Calculated properties

Crystal	Space group	System	Method	Remark	Result	expt.
cubic Laves phase TaCo$_2$	-	-	DFT (r2SCAN)	-	average volume per atom 12.8 Å3/atom	volume 12.59 Å³/atom (diffraction)
BaRuIn$_3$	Pm$\bar{3}$m	-	DFT (r2SCAN)	-	ρ 6.94 g cm⁻³; energy above the convex hull of competing phases 63 meV atom⁻¹; atomization energy per atom 3.50 eV/atom; total density of states (TDOS) at E$_F$ 0.55 per eV per atom	-
Hf$_5$CuAu$_3$	I4mm	-	DFT (r2SCAN)	-	ρ 14.90 g cm⁻³; energy above the convex hull of competing phases 73 meV atom⁻¹; atomization energy per atom 5.49 eV/atom; total density of states (TDOS) at E$_F$ 0.54 per eV per atom	-
CrB$_6$O$_{12}$	R$\bar{3}$	-	r2SCAN+rVV10	-	average volume per atom 11.3 Å3/atom	-
LiMg$_4$InO$_6$	P4/nmm	-	r2SCAN+rVV10	-	theoretical smallest direct gap 4.00 eV	-
LiMnPtSn	F$\bar{4}$3m	-	DFT (r2SCAN)	-	formation enthalpy -0.62 eV/atom	-
Hg4CdTe5	P21	-	r2SCAN+rVV10	-	formation enthalpy -0.19 eV/atom	-
Cu$_2$WMoO$_8$	C2/m	-	DFT (r2SCAN)	the magnetic order is undecided	largest local moment 0.72 μB; μ_0M_s 0.15 T; energy gain of the FM state over the most stable alternative spin configuration 0.0 meV per magnetic atom	-
BaLu2O4	Pnma	-	a calculation of effective masses (r2SCAN on HSE06's structure, without spin-orbit coupling)	-	electron effective mass for density of states calculations 0.68 m_0; m*$_{DOS}$,h 2.96 m_0; mean hole effective mass m$_h$* 2.70 m_0; minimum interband spacing to the next-higher band over near-edge electron states 0.43 eV; electron effective mass in the lightest direction 0.35 m_0; electron effective mass in the heaviest direction 1.08 m_0	-
K$_2$Ni$_4$CuSn$_3$	I4/mmm	-	r2SCAN+rVV10	-	average volume per atom 22.7 Å3/atom	-
Cs2LiCuTe2	Ibam	-	r2SCAN+rVV10	-	modulus of elasticity in shear 10 GPa; elastic modulus 27 GPa	-
Ag4BeAl2Si3O12	P-42c	-	hybrid DFT (HSE06)	-	average volume per atom 16.9 Å3/atom	-
Ba2PbTiO6	Fm-3m	(331) surface	r2SCAN+rVV10	-	surface energy 1.26 J m⁻²	-
MnAuHg	P4mm	-	DFT (r2SCAN)	-	ρ 13.43 g cm⁻³; energy above the convex hull of competing phases 96 meV atom⁻¹; atomization energy per atom 2.49 eV/atom; total density of states (TDOS) at E$_F$ 0.39 per eV per atom	-
HgZn$_4$BeTe$_6$	C222	-	r2SCAN+rVV10	-	energy above the convex hull of competing phases 11 meV atom⁻¹	-
Cs6Tl2YTe4F23	C2/m	-	r2SCAN+rVV10	-	net magnetization 0.00 μB per atom	-
SrBiCuS$_3$	Pnma	-	DFT (r2SCAN)	-	bulk modulus B 52 GPa	-
BaCaZn	P4/nmm	-	DFT (r2SCAN)	-	ρ 3.71 g cm⁻³; atomization energy per atom 2.00 eV/atom; total density of states (TDOS) at E$_F$ 0.888 per eV per atom	-
SrIr$_4$Al$_2$Si$_2$	I4/mmm	-	DFT (r2SCAN)	-	net magnetization 0.00 μB per atom	-
Al$_2$Cr$_2$O$_9$	P$\bar{3}$m1	-	r2SCAN+rVV10	-	ρ 2.29 g cm⁻³; energy above the convex hull of competing phases 88 meV atom⁻¹; atomization energy per atom 5.38 eV/atom	-
Bi$_2$S$_3$	R$\bar{3}$m	-	r2SCAN+rVV10	-	formation enthalpy -0.42 eV/atom	Bi2S3 (bismuthinite, Pnma): formation enthalpy -143.1 kJ/mol
RbLiBa$_2$Th$_4$CO$_3$F$_{12}$	Cmmm	-	r2SCAN+rVV10	-	bulk modulus B 97 GPa	-
ScMo2In2C2	P63/mmc	-	DFT (r2SCAN)	-	ρ 7.59 g cm⁻³; atomization energy per atom 5.36 eV/atom; total density of states (TDOS) at E$_F$ 0.544 per eV per atom	-
W2Mo2C3O2	R-3m	(01-15) surface	DFT (r2SCAN)	-	surface energy 3.21 J m⁻²	-
NaCa$_2$Ir$_2$O$_7$(100)	Cmc2$_1$	-	DFT (r2SCAN)	on (100), with the saddle 0.87 eV below the gas	r²SCAN barrier height E$_b$ for dissociative chemisorption of gaseous H$_2$O 0.00 eV	-
PtZn$_3$(102)	Pmmn	-	DFT (r2SCAN)	-	WF 4.23 eV	-
KSrTiTaN$_4$	P4/nmm	-	DFT (r2SCAN)	-	modulus of elasticity in shear 49 GPa; elastic modulus 126 GPa	-
Hf$_4$O$_7$(CO$_3$)	P2$_1$	-	DFT (r2SCAN)	-	bulk modulus B 148 GPa	-
La6(NH2)2As5	C2/m	-	r2SCAN+D4	-	average volume per atom 22.4 Å3/atom	-
In$_3$W$_4$Se$_{11}$	P$\bar{3}$	-	vdW-DF3-opt2	-	average volume per atom 23.7 Å3/atom	-
Ba10As2Se7	P21/c	(010) surface	DFT (r2SCAN)	may be polar	surface energy 0.56 J m⁻²	-
Dy$_5$Lu$_3$Ru$_2$Sn$_2$	F$\bar{4}$3m	-	DFT (r2SCAN)	-	ρ 9.68 g cm⁻³; total density of states (TDOS) at E$_F$ 0.63 per eV per atom	-